TaNbFe4In2 (R-3m) ((0001) biaxial strain, ε∥ = +2.4%, ε⊥ = 0) was studied in TPSS (remark: doubtful), where its density of states within about 0.2 eV of the Fermi level equals 0.138 states/eV per atom.
Within LDA, LiNa2CuSe2 (P-6m2) is found to have a computed band gap of 0.48 eV.
Within PBE+D3(BJ), Sn4ZrSe10 (P-3m1) (remark: doubtful) is found to have a lattice constant c of 30.15 Å.
NbWS2Te2 (P3m1) (+1.5% uniaxial strain along [11-20]) was studied in rev-vdW-DF2, where its density of states within about 0.2 eV of the Fermi level equals 0.637 states/eV per atom.
Within r²SCAN+D3(BJ), HgZnSTe (P3m1) (remark: doubtful: it includes the strain energy of another functional's geometry) is found to have a formation energy of -0.40 eV/atom.
Pt3PdGeSi3 (Pm) (-3% (010) biaxial strain) was studied in PET-OMAD-S (machine-learned potential), where its energy relative to the unstrained cell equals 15.47 meV/atom and its mean in-plane stress, positive in tension equals -5.441 GPa.
Pd3PtAl3Ge (R3) ((0001) biaxial strain, ε∥ = +1.6%, ε⊥ = 0) was studied in PBEsol, where its density of states within about 0.2 eV of the Fermi level equals 0.238 states/eV per atom, its energy relative to the unstrained cell equals 8.283 meV/atom and its mean in-plane stress, positive in tension equals 5.576 GPa.
Within MACE-MPA-0 (machine-learned potential), CoNiCu2 (P4mm) is found to have a bulk modulus of 159 GPa.
trigonal yttrium oxyfluoride (initial structure: C2/m) was studied in GW (G0W0 from PBE), where its computed smallest direct gap equals 7.112 eV. In experiments on it, the band gap is 7.2 eV (powder).
Within SevenNet-0 (machine-learned potential), Sr2TiRuO6 (P4/mmm) (-1.5% (001) biaxial strain) is found to have an energy relative to the unstrained cell of 4.974 meV/atom and a mean in-plane stress, positive in tension of -4.439 GPa.
Within optB88-vdW, LiCrNbO4 (Imma) is found to have a density of states within about 0.4 eV of the Fermi level of 0.244 states/eV per atom, a spin polarisation near the Fermi level of -39.66 % and a largest spin moment on one atom of 2.481 μB.
Within PBEsol, ScInAlGaO6 (R3) is found to have a computed smallest direct gap of 3.119 eV.
ZrMn6Sn6 (P6/mmm) was studied in PBEsol, where its lattice constant a equals 5.321 Å, its lattice constant c equals 8.826 Å, its density equals 8.693 g/cm³ and its mean distance to the nearest neighbour equals 2.702 Å. As measured, it has a = 5.462, c = 8.992 Å (300 K, neutron powder diffraction).
Within PBE, MgZr2N3I (P4/mmm) is found to have a density of states within about 0.2 eV of the Fermi level of 0.223 states/eV per atom.
Within PET-OMat-S (machine-learned potential), MoCo2Ge (Fm-3m) is found to have an elastic constant C11 of 80.76 GPa, an elastic constant C12 of 259.8 GPa and an elastic constant C44 of 52.91 GPa.
Si2O3H2 (R-3) (+1.2% strain applied along the [0001] axis) was studied in rev-vdW-DF2, where its volume equals 12.5 Å³/atom. In the lab, unstrained Si2O3H2 (R-3) shows a volume of 12.80 Å³/atom (29 K, diffraction).
Within PBE+U, PbNi2V2O8 (R-3) is found to have a net magnetic moment of 0.00 μB/atom.
Cd2SeTe (P3m1) (+3% (0001) biaxial strain) was studied in PET-OMat-S (machine-learned potential), where its volume equals 34.3 Å³/atom.
Within HSE06, KTlI2 (P-3m1) is found to have a computed smallest direct gap of 3.508 eV.
Ta3Nb2C5 (C2/m) was studied in PET-OMat-S (machine-learned potential) (remark: without LO-TO splitting), where its highest zone-center phonon frequency equals 598 cm-1.
EuGeN2 (P3m1) (+1% (0001) biaxial strain) was studied in PBEsol, where its volume equals 15.5 Å³/atom.
Within rVV10, InB3N4 (Imm2) (at a pressure of 3 GPa) is found to have a volume of 11.4 Å³/atom.
Within PET-OMat-S (machine-learned potential), Rb2InGaSe4 (I-42m) is found to have a bulk modulus of 19 GPa.
alpha-Sr3P2O8 (R-3m) (-0.8% (0001) biaxial strain) was studied in LDA, where its static dielectric constant equals 16.9.
Within PET-OMat-S (machine-learned potential), LiTl2Bi3Se6 (C2/m) is found to have a bulk modulus of 34 GPa.
Within r2SCAN, SnGeTe2 (Imma) is found to have a density of 6.284 g/cm³, a mean distance to the nearest neighbour of 3.055 Å, a lattice constant a of 8.733 Å, a lattice constant b of 12.36 Å and a lattice constant c of 8.746 Å.
InNbP2I2 (P2/m) (at a pressure of 3 GPa) was studied in PBE+D3(BJ), where its density of states within about 0.2 eV of the Fermi level equals 0.495 states/eV per atom.
CSi3 (R3m) was studied in MACE-MPA-0 (machine-learned potential), where its volume equals 14.7 Å³/atom.
Sn2Ge2SSe3 (Pm) was studied in LDA, where its computed band gap equals 0.40 eV.
Sc5Al2N7 (R-3m) (+1% strain applied along the [0001] axis) was studied in PBE, where its computed smallest direct gap equals 1.250 eV.
Within LDA, CrCuInAl (P4mm) (remark: not the ground state; doubtful: it includes the strain energy of another functional's geometry) is found to have a formation energy of 0.15 eV/atom.
Within HSE06, GaYN2 (P3m1) is found to have a computed smallest direct gap of 2.162 eV.